First-principles data

compound & space group & case & experiment & method & remark & result \\
\hline
HfZrTiTe₆ & P3m1, no. 156 & +1.5% biaxial strain in the (0001) plane & - & r2SCAN meta-GGA & - & N(E) within ~0.2 eV of EF 0.305 states/eV per atom \\
LaOs₃Si₂ & P6/mmm, no. 191 & +2% uniaxial strain along [11-20] & - & r2SCAN meta-GGA & doubtful & N(E) within ~0.2 eV of EF 0.803 states/eV per atom \\
PbSi₅Ge₆ & P3m1, no. 156 & - & - & SevenNet-l3i5 (machine-learned potential) & - & mean atomic volume 23.6 Å^3/atom \\
Ba₄HfZr₃O₁₂ & Im3̄m, no. 229 & -2% biaxial strain in the (001) plane & - & DFT-LDA & - & hole effective mass (harmonic mean over directions) 1.143 m₀; strain-induced change in total energy 15.72 meV atom⁻¹; direction-averaged in-plane stress σip (positive for tension) -8.934 GPa \\
LiCo₂GaO₄ & C2/m, no. 12 & +1% biaxial strain in the (001) plane & - & DFT (PBEsol) & - & lattice parameter along the a axis 11.11 Å; b 2.855 Å; unit-cell edge length c 5.022 Å; mass per unit volume 5.629 g/cm^3; mean nearest-neighbour (NN) spacing 1.938 Å; d_min(Li–first shell) 2.023 Å \\
HfW₂TiO₈ & Pmmm, no. 47 & - & - & DFT (PBE) & - & mean atomic volume 11.7 Å^3/atom \\
lutetium tantalate (LuTaO₄) & Cmmm, no. 65 & - & - & DFT-LDA & doubtful & hole effective mass (harmonic mean over directions) 3.141 m₀ \\
h-BN & P63/mmc & +3% biaxial strain in the (0001) plane, other dimensions held & BN (hexagonal (h-BN), P63/mmc): smallest direct gap 6.45 eV (film, doped, 300 K, photocurrent excitation spectroscopy) & DFT-LDA & - & theoretical Eg^dir 3.198 eV \\
Zr2Ag & I4/mmm & at 4.5 GPa & Zr2Ag (I4/mmm) at ambient pressure: volume 21.08 Å³/atom (diffraction) & DFT (PBEsol) & - & mean atomic volume 19.8 Å^3/atom \\
ScTaGeO & P-6m2 & - & - & WC & doubtful: it includes the strain energy of another functional's geometry & formation energy from the elements -1.17 eV per atom \\
α-quartz silica & P3₂21, no. 154 & -1.2% biaxial strain in the (0001) plane & - & non-SCC DFTB (tight binding) & - & strain-induced change in total energy 0.863 meV atom⁻¹; direction-averaged in-plane stress σip (positive for tension) -0.949 GPa \\
sodium sulphate-V & - & +1.5% biaxial strain in the (001) plane & unstrained Na2SO4 (Fddd): volume 12.67 Å³/atom (diffraction) & MACE-MPA-0+D3(BJ) (machine-learned potential) & - & mean atomic volume 13.0 Å^3/atom \\
indium monotelluride (InTe) & P6₃/mmc, no. 194 & -3.6% biaxial strain in the (0001) plane, other dimensions held & InTe (P63/mmc): band gap 2.1 eV (film, 1 layer, scanning tunnelling spectroscopy) & DFT-LDA & - & theoretical energy gap 0.15 eV \\
rocksalt sodium bromide & - & - & volume 26.64 Å³/atom (diffraction) & r2SCAN+SOC & - & mean atomic volume 26.1 Å^3/atom \\
Sn₄STe₃ & Pm, no. 6 & on the lattice of Ge4STe3 & - & DFT (PBEsol) & - & mean nearest-neighbour (NN) spacing 2.854 Å; average first-shell bond length around the Sn site 2.912 Å \\
InY₃Al₂N₆ & P3m1, no. 156 & - & - & DFT (PBE) & - & electron effective mass 0.19 m₀ \\
Sc₆TiTe₂ & P6̄2m, no. 189 & - & - & MACE-MPA-0 (machine-learned potential) & - & formation energy from the elements -0.52 eV per atom \\
GeSi3O8 & C2 & -2% biaxial strain in the (001) plane & - & RPBE & - & hole effective mass (harmonic mean over directions) 2.442 m₀ \\
quartz-type BPO4 & P3121 & - & - & DFT (PBEsol) & - & theoretical energy gap 7.06 eV \\
Nb₂CSb MAX phase & - & - & - & WC & doubtful: it includes the strain energy of another functional's geometry & formation energy from the elements -0.49 eV per atom \\
BC8 germanium & - & at 3 GPa & Ge (Fd-3m) at ambient pressure: volume 22.64 Å³/atom (298 K, diffraction) & DFT (PBEsol) & - & mean atomic volume 20.1 Å^3/atom \\
Fe₅Co & P3̄m1, no. 164 & -0.8% biaxial strain in the (0001) plane & - & r2SCAN meta-GGA & - & total magnetic moment per atom 2.52 μB per atom \\
rutile GeO2 & P42/mnm & -0.8% biaxial strain in the (001) plane & unstrained GeO2 (P42/mnm): volume 9.26 Å³/atom (diffraction) & PET-OMat-S+D3(BJ) (machine-learned potential) & - & mean atomic volume 9.5 Å^3/atom \\
NbWS₄ & P6̄m2, no. 187 & +3% biaxial strain in the (0001) plane & - & GFN1-xTB (tight binding) & - & N(E) within ~0.2 eV of EF 0.797 states/eV per atom; strain-induced change in total energy 17.46 meV atom⁻¹; direction-averaged in-plane stress σip (positive for tension) 5.130 GPa \\
CdHgSSe & P3m1 & -1% biaxial strain in the (0001) plane & - & MACE-MPA-0 (machine-learned potential) & - & mean atomic volume 28.3 Å^3/atom \\
InGa₅Se₄S₂ & Cm, no. 8 & - & - & PBE+D3(BJ) & - & mean atomic volume 24.4 Å^3/atom \\
CaPbTe₂ & P4/mmm, no. 123 & +2.4% biaxial strain in the (001) plane, other dimensions held & - & DFT (PBE) & doubtful & orientationally averaged electronic relative permittivity εr,∞ 14.83 \\
Cd7ZnS8 & P3m1 & +0.8% biaxial strain in the (11-20) plane & - & DFT-LDA & - & hole effective mass (harmonic mean over directions) 0.294 m₀; strain-induced change in total energy 0.869 meV atom⁻¹; direction-averaged in-plane stress σip (positive for tension) 0.737 GPa \\
WCu & P4/mmm, no. 123 & -3% biaxial strain in the (001) plane, other dimensions held & - & DFT (PBEsol) & without LO-TO splitting & top zone-centre optical mode 275 cm-1 \\
SnSi₅ & P3m1, no. 156 & -2.4% biaxial strain in the (0001) plane & - & DFT (PBEsol) & without LO-TO splitting & top zone-centre optical mode 487 cm-1 \\
MgZn2O3 & P3m1 & - & MgZn2O3 (alloy, P63mc): band gap 3.99 eV (film, optical transmission) & PBEsol+D3(BJ) & - & theoretical Eg^dir 1.219 eV \\
LaLuAl₂O₆ & I4̄2m, no. 121 & - & - & DFT (PBE) & - & mean atomic volume 10.7 Å^3/atom \\